PET-OMat-S (machine-learned potential) gives CoNiAgAl (space group Pmm2) a volume of 13.3 Å³/atom.
r²SCAN predicts that SnSi3 (space group P-3m1) has a volume of 23.5 Å³/atom.
r²SCAN predicts that In2PdY3 (space group P-3m1) has a volume of 25.0 Å³/atom.
r²SCAN gives Sn2AuSb (space group C2/m) a volume of 25.8 Å³/atom.
optB86b-vdW gives Rh2PdZn3 (space group P4/mmm) a volume of 13.6 Å³/atom.
GGA-PBEsol predicts that AuAgTe2 (space group C2/m) has a volume of 25.4 Å³/atom.
MACE-MPA-0 (machine-learned potential) predicts that LiScPb2O6 (space group R3) (+0.8% uniaxial strain along [11-20]) has a volume of 13.2 Å³/atom.
r²SCAN+SOC gives Pb2In7 (space group P-31m) a volume of 27.5 Å³/atom.
optB88-vdW gives AgRu4Nb3 (space group I4/mmm) a volume of 15.9 Å³/atom.
SevenNet-0 (machine-learned potential) gives In2Ag2SeSTe2 (space group P1) a volume of 31.0 Å³/atom.
GGA-PBEsol predicts that FeV2NbTi2 (space group C2/m) ((100) biaxial strain, ε = -3%) has a volume of 14.2 Å³/atom.
GGA-PBEsol gives Sc2CuAg (space group P4/mmm) a volume of 17.9 Å³/atom.
WC gives Ca2SSe (space group R-3m) ((0001) biaxial strain, ε = +1.5%) a volume of 24.3 Å³/atom.
B1WC predicts that InCsBr2 (space group R-3m) ((0001) biaxial strain, ε = +2.25%) has a volume of 40.8 Å³/atom.
HSE gives Ni2As (space group Fm-3m) a volume of 13.1 Å³/atom.
PET-OMAD-S (machine-learned potential) gives LiHfPtIn (space group F-43m) a volume of 16.7 Å³/atom.
r²SCAN+D3(BJ)-ATM predicts that RuSr2H6 (space group Fm-3m) ((001) biaxial strain, ε = +2%) has a volume of 12.4 Å³/atom. As measured, unstrained RuSr2H6 (Fm-3m) has a volume of 12.19 Å³/atom (diffraction).
GGA-PBEsol gives Sr2BN2H (space group R-3m) a volume of 18.1 Å³/atom.
r²SCAN predicts that InMgBr2Cl (space group P4/mmm) has a volume of 27.8 Å³/atom.
LAK predicts that TiMnRhGe (space group F-43m) has a volume of 13.6 Å³/atom.
r²SCAN+D3(BJ) predicts that Zr3HfSe6Te2 (space group P3m1) ((0001) biaxial strain, ε = +1.5%) has a volume of 27.4 Å³/atom.
BLYP predicts that Al4InN2P3 (space group R3m) has a volume of 18.2 Å³/atom.
HSE predicts that Li (space group Im-3m) (+2.4% uniaxial strain parallel to [001]) has a volume of 20.8 Å³/atom. Experimentally, unstrained Li (Im-3m) has a volume of 21.63 Å³/atom (293 K, diffraction).
r²SCAN predicts that PbMnSc (space group P63/mmc) has a volume of 20.7 Å³/atom.
rMS-RPBEl gives Zn4MoHf (space group F-43m) a volume of 14.8 Å³/atom.
r²SCAN+rVV10 gives PbZr3Ba4O12 (space group Im-3m) (+1.6% uniaxial strain parallel to [111]) a volume of 15.0 Å³/atom.
MACE-MPA-0+D3(BJ) (machine-learned potential) gives GeSe2O6 (space group P21/c) ((100) biaxial strain, ε = -1%) (remark: doubtful: it relaxed to a cell whose proportions differ from the given one's by over 8%) a volume of 13.8 Å³/atom.
r²SCAN+D3(BJ)-ATM gives GaY2Si2 (space group Immm) a volume of 20.2 Å³/atom.
r²SCAN gives CuNaC2 (space group P4/mmm) a volume of 17.0 Å³/atom.
HSE predicts that PdSrF6 (space group Fm-3m) has a volume of 19.9 Å³/atom.
MS0 predicts that Co2HfSi2 (space group I4/mmm) has a volume of 12.9 Å³/atom.
HSE predicts that Sb2Ti4O11 (space group C2/m) has a volume of 12.0 Å³/atom.